Simulation summary

Calculations on Mn2IrRh2PtAl2 (space group I-4) with DFT (PBEsol) yield a mean atomic volume of 13.6 Å³/atom.
With MACE-MPA-0+D3(BJ) (machine-learned potential), we obtain for C12H4N4S3 (space group #33) (at 1.5 GPa) a mean atomic volume of 11.8 Å³/atom. In experiments on C12H4N4S3 (Pna21) at ambient pressure, the volume is 12.41 Å³/atom (173 K, diffraction).
With SevenNet-l3i5 (machine-learned potential), we obtain for Cs2AuH5 (cesium gold hydride) (space group #107) ((001) biaxial strain, ε = -1%) a mean atomic volume of 22.8 Å³/atom.
With DFT-LDA, we obtain for Fe4PtPdNi2 (space group Cmmm) (at 5 GPa) a mean atomic volume of 11.4 Å³/atom.
Calculations on L12 VPt3 (at 6 GPa) with MEAM (force field) yield a mean atomic volume of 14.1 Å³/atom. When VPt3 (Pm-3m) at ambient pressure is measured, the volume is 14.49 Å³/atom (diffraction).
With DFT-LDA, we obtain for LaTaN2O (space group #99) a mean atomic volume of 13.2 Å³/atom.
With r2SCAN+SOC, we obtain for AuAg4 (space group I4/m) a mean atomic volume of 17.3 Å³/atom.
Calculations on rock-salt CsH (space group Fm-3m) with DFT (PBEsol) yield a mean atomic volume of 30.5 Å³/atom. When CsH (Fm-3m) is measured, the volume is 32.40 Å³/atom (diffraction).
Calculations on beta-gallium nitride (ε_[110] = -1.6%, uniaxial) with MACE-MPA-0 (machine-learned potential) yield a mean atomic volume of 11.6 Å³/atom. Experiment gives unstrained GaN (P63mc) a volume of 11.52 Å³/atom (diffraction).
Calculations on ordered Cd0.5Zn0.5Te (space group #33) (ε_[001] = -1.2%, uniaxial) with DFT (PBEsol) yield a mean atomic volume of 30.5 Å³/atom.
With EAM (force field), we obtain for CoNi4Ag3 intermetallic (space group #65) a mean atomic volume of 13.7 Å³/atom.
Calculations on FePt2Ni6 (space group C2/m) with DFT (PBEsol) yield a mean atomic volume of 11.6 Å³/atom.
With r2SCAN meta-GGA, we obtain for BaCu4P2 (barium copper phosphide) (space group #166) ((0001) biaxial strain, ε = -2%) a mean atomic volume of 16.2 Å³/atom.
Calculations on Y2FeC (yttrium iron carbide) (space group #71) (NSP calculation) with GAM yield a mean atomic volume of 20.4 Å³/atom.
Calculations on YCo2Si2 (yttrium cobalt silicide) (space group #139) with DFT (PBEsol) yield a mean atomic volume of 14.3 Å³/atom.
With PET-OMat-S (machine-learned potential), we obtain for V4CrMn intermetallic (space group #123) ((100) biaxial strain, ε = +1.2%) a mean atomic volume of 12.7 Å³/atom.
Calculations on Ru3Co2 intermetallic (space group #139) (ε_[001] = -2.4%, uniaxial) with r2SCAN meta-GGA (remark: doubtful: it relaxed to a cell whose proportions differ from the given one's by over 8%) yield a mean atomic volume of 12.6 Å³/atom.
With r2SCAN0, we obtain for In2Ga2PSb3 (space group #156) a mean atomic volume of 29.1 Å³/atom.
Calculations on K2SiBr6 (space group I4/m) with r2SCAN meta-GGA yield a mean atomic volume of 30.4 Å³/atom.
With DFT (PBEsol), we obtain for Sc4CoZnAlGa (space group #160) a mean atomic volume of 17.5 Å³/atom.
Calculations on Ga3PAs2 (space group I-4m2) with PET-OMAD-S (machine-learned potential) yield a mean atomic volume of 21.8 Å³/atom.
Calculations on Sb2Ga2S5Se (space group #5) with r2SCAN meta-GGA yield a mean atomic volume of 26.0 Å³/atom.
With DFT (PBEsol), we obtain for BaPbAl4S8 (barium lead aluminum sulfide) (space group #89) ((100) biaxial strain, ε = +1.5%) a mean atomic volume of 24.1 Å³/atom.
Calculations on IrPtNi4Al6 intermetallic (space group #107) with DFT (PBEsol) yield a mean atomic volume of 12.5 Å³/atom.
With r2SCAN meta-GGA, we obtain for BaLiZnAl intermetallic (space group #160) a mean atomic volume of 26.2 Å³/atom.
Calculations on MoCr4Al intermetallic (space group #216) with DFT (PBEsol) yield a mean atomic volume of 12.5 Å³/atom.
With r2SCAN meta-GGA, we obtain for Pd3InSn2Sb6 (palladium indium tin antimonide) (space group #148) a mean atomic volume of 24.8 Å³/atom.
With DFT (PBEsol), we obtain for InCuSnS3 (space group Ama2) a mean atomic volume of 19.8 Å³/atom.
Calculations on BaIn4GeSi2 (space group #123) with DFT (PBEsol) yield a mean atomic volume of 25.2 Å³/atom.
Calculations on BaEuAg2Cu2Ge4 (space group #21) with r2SCAN meta-GGA yield a mean atomic volume of 20.4 Å³/atom.
With r2SCAN meta-GGA, we obtain for La2PdP2 (space group P63/mmc) (at 1.5 GPa) a mean atomic volume of 23.4 Å³/atom.
Calculations on FeSb2O6 (space group #162) with r2SCAN meta-GGA yield a mean atomic volume of 11.7 Å³/atom.